[HSE06] Mg2MnNi3 in P6_3/mmc: net magnetic moment μ = 0.8 μB/atom
[GGA-PBEsol] Co3PdZr2Si4 in C222: speed of sound (longitudinal, polycrystalline) = 6.868 km s⁻¹, transverse sound velocity v_t of the polycrystalline aggregate = 3.829 km s⁻¹, Θ_D (elastic) = 530.2 K
[HSE06] TiHf4NbC6 in P3m1, neutral niobium-on-titanium antisite, relative to the pure elements, supercell of 48 atoms (remark: doubtful: it includes the strain energy of another functional's geometry): defect formation energy = 0.1 eV
[GGA-PBEsol] Hf2Zr2NbN5(010) in Imm2, film thickness 4.5 Å: density of states within about 0.2 eV of the Fermi energy = 0.504 states/eV per atom
[r2SCAN+D3(BJ)+SOC] InGa2As3 in P-4m2, neutral gallium-on-arsenic antisite (site 2 of 3), relative to the pure elements, supercell of 24 atoms (remark: doubtful: it includes the strain energy of another functional's geometry): defect formation energy = 2.0 eV
[LDA] Ti2Co2Cu in P4/mbm: density of states within about 0.2 eV of the Fermi energy = 0.847 states/eV per atom
[r2SCAN+rVV10] CaHf2Ni9 in C2/m, Fe substituting for Ni (site 2 of 3), 1 in 27: density of states within about 0.4 eV of the Fermi energy = 0.799 states/eV per atom, spin polarization near the Fermi level = -27.07 %, net spin magnetization integrated over the cell = 6.948 Bohr magnetons, maximum local spin moment = 3.197 Bohr magnetons
[HISS] CoAu5InSn in Pm: density of states within about 0.4 eV of the Fermi energy = 0.244 states/eV per atom, spin polarization near the Fermi level = -2.56 %, maximum local spin moment = 1.976 Bohr magnetons
[GGA-PBEsol] La3Pt2NiIn3 in P-62m: density of states within about 0.4 eV of the Fermi energy = 0.682 states/eV per atom
[GGA-PBEsol] Rh2Sn(001) in Pnma, film thickness 16.0 Å: density of states within about 0.2 eV of the Fermi energy = 0.874 states/eV per atom
[GGA-PBEsol] NpCu2Ge2 in I4/mmm: average volume per atom = 16 Å³ per atom
[HSE06] VTlF2(11-20) in R-3m, film thickness 8.2 Å: spin polarization near the Fermi level = 4.93 %, maximum local spin moment = 2.441 Bohr magnetons
[r2SCAN+SOC] LaZn4 in Cmcm: calculated electronic band gap = 0.0 eV
[r²SCAN] TiTaCo2(110) in P4/mmm, film thickness 4.0 Å: surface energy per unit area = 2.3 J m-2
[r²SCAN] PdCd in P4/mmm: cell parameter a = 3.039 Å, c-axis lattice parameter = 3.686 Å; vs expt.: a = 3.028, c = 3.631 Å (diffraction)
[HSE06] Sc2Pd4ZnIn in R-3m, magnesium-on-scandium substitution, site fraction 1/8: energy of substitution = 0.7 eV
[r²SCAN] SrLaAgSeTe2 in Cmcm, As substituting for Se, 1 in 6: cell parameter a = 4.503 Å, lattice parameter b = 14.69 Å, c-axis lattice parameter = 11.24 Å, mean dopant–neighbour distance over the 6 closest atoms = 2.922 Å, ΔV/V (per-atom volumes) = -0.184 %
[PET-OMat-S (machine-learned potential)] Mg5Zn(11-20) in P-6m2, film thickness 9.4 Å: surface energy per unit area = 0.6 J m-2
[HSE06] Ga3AlAs2Sb2 in Pm: calculated width of the largest electronic gap close to E_F = 0.410 eV, calculated occupied-unoccupied gap = 0.410 eV
[GGA-PBEsol] Na4InBr5 in I4/m, (110) surface, 13.5 Å film: electron affinity χ = 1.8 eV
[PET-OMAD-S (machine-learned potential)] ScTa8 in I4/mmm: K_0 = 148 GPa
[r2SCAN+rVV10] Ca2Ta2O7 in Fd-3m, Ge substituting for O (next to 4 Ca), 1 in 28 (remark: doubtful: it includes the strain energy of another functional's geometry): energy of substitution = 10.2 eV
[WC] Hf3AlCN in P-3m1, silicon-on-carbon substitution, site fraction 1/8 (remark: doubtful: the average over energy may be far from the value at the Fermi level itself, and can even change the other way): density of states within about 0.4 eV of the Fermi energy = 0.364 states/eV per atom
[LDA] NbFe2Te3 in P21/m, sheet, 2 layers: work function = 4.7 eV